{"formula": "InAlPSb", "sg": "Pmm2", "case": "-1% biaxial strain in the (001) plane", "xc": "r²SCAN", "unit-cell edge length a [Å]": 4.169, "b [Å]": 4.242, "cell parameter along the c axis [Å]": 6.102, "density [g/cc]": 4.532, "⟨d_NN⟩ [Å]": 2.520, "distance from phosphorus to the closest atom in its first coordination shell [Å]": 2.432}
{"formula": "Rh2Ni3 intermetallic", "sg": "Immm", "case": "(100) in-plane biaxial strain of -0.5%", "xc": "r²SCAN", "unit-cell edge length a [Å]": 2.616, "b [Å]": 3.587, "cell parameter along the c axis [Å]": 12.80, "density [g/cc]": 10.55, "⟨d_NN⟩ [Å]": 2.525, "distance from nickel to the closest atom in its first coordination shell [Å]": 2.514}
{"formula": "ordered Sc0.25In0.5Al0.25N", "sg": "R-3m", "case": "at 2 GPa", "xc": "r²SCAN", "unit-cell edge length a [Å]": 3.164, "cell parameter along the c axis [Å]": 30.95, "density [g/cc]": 6.641, "⟨d_NN⟩ [Å]": 2.204, "distance from indium to the closest atom in its first coordination shell [Å]": 2.289, "distance from In to its farthest first-shell neighbor [Å]": 2.313}
{"formula": "CsClF6", "sg": "R-3", "xc": "r²SCAN", "unit-cell edge length a [Å]": 7.786, "cell parameter along the c axis [Å]": 7.880, "density [g/cc]": 3.400, "⟨d_NN⟩ [Å]": 1.964, "distance from chlorine to the closest atom in its first coordination shell [Å]": 1.797, "distance from Cl to its farthest first-shell neighbor [Å]": 1.797}
{"formula": "MgAg2SnS4 (magnesium silver tin sulfide)", "sg": "P-42m", "xc": "HSE", "unit-cell edge length a [Å]": 5.662, "cell parameter along the c axis [Å]": 6.005, "density [g/cc]": 4.200, "⟨d_NN⟩ [Å]": 2.459, "distance from sulfur to the closest atom in its first coordination shell [Å]": 2.414, "distance from S to its farthest first-shell neighbor [Å]": 2.569}
{"formula": "Ga2Al5As2Sb5", "sg": "R3m", "case": "+2.4% uniaxial strain parallel to [0001]", "xc": "HSE", "unit-cell edge length a [Å]": 4.240, "cell parameter along the c axis [Å]": 74.89, "density [g/cc]": 4.413, "⟨d_NN⟩ [Å]": 2.589, "distance from gallium to the closest atom in its first coordination shell [Å]": 2.504, "distance from Ga to its farthest first-shell neighbor [Å]": 2.685}
{"formula": "TaRu3B (tantalum ruthenium boride)", "sg": "Pm-3m", "xc": "r²SCAN", "unit-cell edge length a [Å]": 4.042, "density [g/cc]": 12.44, "⟨d_NN⟩ [Å]": 2.189}
{"formula": "ordered Sn0.375Si0.625", "sg": "R3m", "case": "at 4 GPa", "xc": "r²SCAN", "unit-cell edge length a [Å]": 4.080, "cell parameter along the c axis [Å]": 40.13, "density [g/cc]": 4.276, "⟨d_NN⟩ [Å]": 2.463, "distance from tin to the closest atom in its first coordination shell [Å]": 2.524, "distance from Sn to its farthest first-shell neighbor [Å]": 2.567}
{"formula": "Ga4AlAs3N2", "sg": "C2", "case": "at 16 GPa", "xc": "HSE", "unit-cell edge length a [Å]": 10.91, "b [Å]": 4.978, "cell parameter along the c axis [Å]": 7.811, "density [g/cc]": 6.064, "⟨d_NN⟩ [Å]": 2.033, "distance from gallium to the closest atom in its first coordination shell [Å]": 1.923}
{"formula": "gamma-GaSe", "sg": "R3m", "case": "-0.8% uniaxial strain along [11-20]", "xc": "HSE06+D3", "unit-cell edge length a [Å]": 3.759, "cell parameter along the c axis [Å]": 24.56, "density [g/cc]": 4.955, "⟨d_NN⟩ [Å]": 2.451, "distance from selenium to the closest atom in its first coordination shell [Å]": 2.452, "distance from Se to its farthest first-shell neighbor [Å]": 2.459, "experimental value": "unstrained GaSe (3-layer polytype, R3m): a = 3.755, c = 23.92 Å; unstrained GaSe (phase not stated): density = 5.03 g/cm³ (298 K)"}
{"formula": "ZrSnSe4 (zirconium tin selenide)", "sg": "P-1", "xc": "r2SCAN+D3(BJ)", "unit-cell edge length a [Å]": 3.793, "b [Å]": 6.683, "cell parameter along the c axis [Å]": 7.212, "density [g/cc]": 5.566, "⟨d_NN⟩ [Å]": 2.690, "average distance from Zr to its 6 nearest neighbors [Å]": 2.704}
{"formula": "ordered Mg0.5Cd0.5S0.5Se0.5", "sg": "R3m", "xc": "r²SCAN", "unit-cell edge length a [Å]": 4.167, "cell parameter along the c axis [Å]": 20.52, "density [g/cc]": 4.000, "⟨d_NN⟩ [Å]": 2.531}
{"formula": "Mg2CuInS4 (magnesium copper indium sulfide)", "sg": "I-42m", "xc": "r²SCAN", "unit-cell edge length a [Å]": 5.609, "cell parameter along the c axis [Å]": 11.16, "density [g/cc]": 3.360, "⟨d_NN⟩ [Å]": 2.379, "average distance from Mg to its 4 nearest neighbors [Å]": 2.444}
{"formula": "CaNb2O6 (calcium metaniobate)", "sg": "C2/m", "xc": "r²SCAN", "unit-cell edge length a [Å]": 9.989, "b [Å]": 3.816, "cell parameter along the c axis [Å]": 7.229, "density [g/cc]": 4.311, "⟨d_NN⟩ [Å]": 1.914, "angle between the a and c axes of the conventional cell [°]": 115.9, "experimental value": "CaNb2O6 (Pbcn): density = 4.72 g/cm³"}
{"formula": "CaRu2O6 (calcium ruthenium oxide)", "sg": "P-31m", "xc": "GGA-PBEsol", "unit-cell edge length a [Å]": 5.197, "cell parameter along the c axis [Å]": 4.761, "density [g/cc]": 5.043, "⟨d_NN⟩ [Å]": 1.975, "average distance from O to its 2 nearest neighbors [Å]": 1.924}
{"formula": "In5GaP5As", "sg": "P3m1", "case": "+1% biaxial strain in the (11-20) plane", "xc": "r²SCAN", "unit-cell edge length a [Å]": 4.172, "cell parameter along the c axis [Å]": 20.56, "density [g/cc]": 4.719, "⟨d_NN⟩ [Å]": 2.524, "distance from arsenic to the closest atom in its first coordination shell [Å]": 2.597, "distance from As to its farthest first-shell neighbor [Å]": 2.648}
{"formula": "In5NP3As", "sg": "Imm2", "case": "-1% uniaxial strain along [100]", "xc": "r²SCAN", "unit-cell edge length a [Å]": 4.095, "b [Å]": 4.054, "cell parameter along the c axis [Å]": 28.61, "density [g/cc]": 5.285, "⟨d_NN⟩ [Å]": 2.462, "distance from nitrogen to the closest atom in its first coordination shell [Å]": 2.272}
{"formula": "orthorhombic tridymite (SiO2)", "sg": "C2221", "case": "-2% biaxial strain in the (100) plane", "xc": "HSE", "unit-cell edge length a [Å]": 4.980, "b [Å]": 8.680, "cell parameter along the c axis [Å]": 8.181, "density [g/cc]": 2.257, "⟨d_NN⟩ [Å]": 1.603, "distance from silicon to the closest atom in its first coordination shell [Å]": 1.597, "experimental value": "SiO2 (C2221): a = 5.034, b = 8.755, c = 8.212 Å (diffraction, on the paper's own axes); unstrained SiO2 (α-tridymite, C2221): density = 2.26 g/cm³"}
{"formula": "La4S2TeSeH4", "sg": "C2/m", "case": "(001) in-plane biaxial strain of +2.4%", "xc": "r²SCAN", "unit-cell edge length a [Å]": 18.03, "b [Å]": 4.220, "cell parameter along the c axis [Å]": 7.103, "density [g/cc]": 5.610, "⟨d_NN⟩ [Å]": 2.616, "distance from lanthanum to the closest atom in its first coordination shell [Å]": 2.346}
{"formula": "InAl6Sb3As4", "sg": "C2/m", "case": "at 4 GPa", "xc": "r²SCAN", "unit-cell edge length a [Å]": 12.72, "b [Å]": 3.764, "cell parameter along the c axis [Å]": 11.78, "density [g/cc]": 5.551, "⟨d_NN⟩ [Å]": 2.622, "distance from aluminum to the closest atom in its first coordination shell [Å]": 2.524}
{"formula": "PbBiO2I (lead bismuth oxyiodide)", "sg": "I4mm", "xc": "HSE", "unit-cell edge length a [Å]": 4.016, "cell parameter along the c axis [Å]": 14.01, "density [g/cc]": 8.456, "⟨d_NN⟩ [Å]": 2.562}
{"formula": "HfHgS2 (hafnium mercury sulfide)", "sg": "P3m1", "xc": "r²SCAN", "unit-cell edge length a [Å]": 3.615, "cell parameter along the c axis [Å]": 9.470, "density [g/cc]": 6.866, "⟨d_NN⟩ [Å]": 2.779}
{"formula": "Ge2Si7C", "sg": "R3m", "xc": "r²SCAN", "unit-cell edge length a [Å]": 3.745, "cell parameter along the c axis [Å]": 46.02, "density [g/cc]": 3.153, "⟨d_NN⟩ [Å]": 2.230}
{"formula": "ordered In0.25Ga0.75P", "sg": "Pm", "case": "at 1.5 GPa", "xc": "HSE", "unit-cell edge length a [Å]": 6.437, "b [Å]": 3.900, "cell parameter along the c axis [Å]": 6.781, "density [g/cc]": 4.369, "⟨d_NN⟩ [Å]": 2.371, "distance from indium to the closest atom in its first coordination shell [Å]": 2.481}